Calculated properties

With r2SCAN, we obtain for Sr2AlNbO6 (space group I4/m) (remark: doubtful; without LO-TO splitting) a top optical phonon of 848 cm-1. With r2SCAN+D3(BJ), we obtain for rhombohedral Bi2O4Sr (space group #166) (remark: without LO-TO splitting) a top optical phonon of 697 cm-1. With CHGNet 0.3.0 (machine-learned potential), we obtain for rhombohedral O2SrV (space group #166) (remark: not the ground state; without LO-TO splitting) a top optical phonon of 379 cm-1. With PBEsol, we obtain for rhombohedral Ga4Ir2Sc (space group #166) (remark: without LO-TO splitting) a top optical phonon of 279 cm-1. With MACE-MPA-0 (machine-learned potential), we obtain for trigonal CN4Nb4Ti (space group #156) (remark: without LO-TO splitting) a top optical phonon of 548 cm-1. Calculations on trigonal N6NbTi5 (space group #164) with SevenNet-l3i5 (machine-learned potential) (remark: without LO-TO splitting) yield a top optical phonon of 630 cm-1. With HSE06, we obtain for monoclinic Ba2Nb2O7 (space group #12) (pressure: 8 GPa) (remark: without LO-TO splitting) a top optical phonon of 901 cm-1. With PET-OMat-S (machine-learned potential), we obtain for rhombohedral LiNOSi (space group #160) (remark: without LO-TO splitting) a top optical phonon of 988 cm-1. With HSE06, we obtain for NiAs-type AlAs (space group P63/mmc) (+2% uniaxial strain along [0001], other dimensions held) (remark: without LO-TO splitting) a top optical phonon of 384 cm-1. In the lab, unstrained AlAs (zinc blende, F-43m) shows a highest zone-centre phonon of 363 cm⁻¹ (Raman). Calculations on Zn3SnS2Se2 (space group Cmmm) with HSE06 (remark: without LO-TO splitting) yield a top optical phonon of 249 cm-1. With PBEsol, we obtain for SrO (space group P63/mmc) (started as wurtzite) (remark: without LO-TO splitting) a top optical phonon of 317 cm-1. When SrO (Fm-3m) is measured, the highest zone-centre phonon is 224.2 cm⁻¹ (TO mode). Calculations on Ca2Ti2SnSiO10 (space group C2) (+2.25% biaxial strain in the (010) plane, other dimensions held) with rigid-ion Morse (force field) (remark: without LO-TO splitting) yield a top optical phonon of 904 cm-1.